Calculated properties

Crystal; Space group; Case; measured; Functional; Remark; Result
NiFe; Pmmn; biaxially strained by +1% in the (001) plane; -; PET-OMat-S (machine-learned potential); -; "E(ε) − E(0) 2.121 meV/atom; average in-plane stress (σxx + σyy)/2 (tensile > 0) 2.996 GPa"
PbZnSeTe; P3m1; -; -; MACE-MPA-0 (machine-learned potential); -; wavenumber of the lowest-lying optical phonon at the Brillouin zone centre (negative if imaginary) 19.88 cm-1
anatase (TiO2); -; applied [100]–[001] shear of +3%; unstrained TiO2 (anatase, I41/amd): smallest direct gap = 3.5 eV; PBE0; -; calculated Eg (direct) 4.731 eV
SrCaRu2O6; Imm2; -; -; PBEsol; -; mean atomic volume 11.6 Å³ per atom
AlInGa2Zn2O8; Pm; ε_[100] = -0.5%, uniaxial; -; PBEsol; -; "E(ε) − E(0) 0.167 meV/atom; stress along the uniaxial loading direction (positive for tension) -0.867 GPa"
Rb4ZrSe4; P-43m; -1% biaxial strain in the (110) plane; -; PBE; doubtful; hole effective mass (harmonic mean over directions) 4.966 m0
K2OsF5Br; I4mm; -; -; PBEsol; doubtful: it includes the strain energy of another functional's geometry; formation energy per atom -1.99 eV per atom
PbZn3Te4; P3m1; -; -; optB88-vdW; -; mean atomic volume 33.9 Å³ per atom
WO3; Pm-3m; ε_[001] = -4.5%, uniaxial; -; SevenNet-l3i5 (machine-learned potential); -; wavenumber of the lowest-lying optical phonon at the Brillouin zone centre (negative if imaginary) -226.8 cm-1
Sc2InGaO6; R3; biaxially strained by +1.5% in the (0001) plane; -; GW (G0W0@PBE); -; calculated Eg (direct) 4.302 eV
MnBi2SnO6; Cm; -; -; HSE06; -; net magnetic moment μ 0.49 μB per atom
Ga2BAsSb2; P3m1; -; -; PBE; doubtful; N(E) within ~0.2 eV of EF 0.033 states/eV per atom
InAuS3; C2/c; -; -; PBE; -; "min. In–1NN distance 2.579 angstrom; longest In–neighbour distance in the first coordination sphere 2.955 angstrom"
CsCl-type PtAl; -; -; -; PBEsol; without LO-TO splitting; highest phonon wavenumber at q = 0 (without LO–TO splitting) 226 cm-1
Ni2Pd; P-6m2; -; -; PBEsol; -; mean atomic volume 12.0 Å³ per atom
γ-MoC; P-6m2; -; -; PBE; without LO-TO splitting; highest phonon wavenumber at q = 0 (without LO–TO splitting) 596 cm-1
Ba2AlTaO6; P4/mmm; -; -; r2SCAN; -; calculated band gap 1.27 eV
BaZrAu4Al4; P4mm; at 8 GPa; -; PBE; -; mean atomic volume 19.2 Å³ per atom
MgSc2S4; Fd-3m; -; volume = 21.43 Å³/atom (diffraction); WC; -; mean atomic volume 21.4 Å³ per atom
HgCl; I4/mmm; -; formation enthalpy = -265.22 kJ/mol for Hg2Cl2 (298 K); SevenNet-0+D3(BJ) (machine-learned potential); -; formation energy per atom -0.66 eV per atom
Zn3SeTe2; I-4m2; ε_[001] = +1.2%, uniaxial; -; rev-vdW-DF2; -; hole effective mass (harmonic mean over directions) 0.177 m0
HfNbRu2O8; C2/m; -; -; MACE-MPA-0 (machine-learned potential); -; "shear modulus (VRH average) 65.32 GPa; VRH Young's modulus 176.7 GPa"
kesterite Cu2ZnGeSe4; -; -; -; PBE+D3(BJ); doubtful: it includes the strain energy of another functional's geometry; formation energy per atom -0.31 eV per atom
Ge2CO6; C2; -; -; PBEsol; -; mean atomic volume 11.1 Å³ per atom